Q: What does r2SCAN meta-GGA give for SrPbH2O2ClBr [P3m1] (2 + 2 superlattice)?
A: The volume is 19.4 Å^3/atom.

Task: estimate the DFT (PBEsol) result for ordered Ta$_{0.25}$Nb$_{0.75}$Ni [I4mm].
Answer: volume 14.1 Å^3/atom

Task: estimate the MS0 result for delta-SnAu.
Answer: volume 22.1 Å^3/atom
As measured, SnAu (P63/mmc) has a volume of 22.35 Å³/atom (diffraction).

Task: estimate the DFT (PBEsol) result for Ba4Pt2CuAu [R3m] (2 + 2 superlattice).
Answer: volume 36.8 Å^3/atom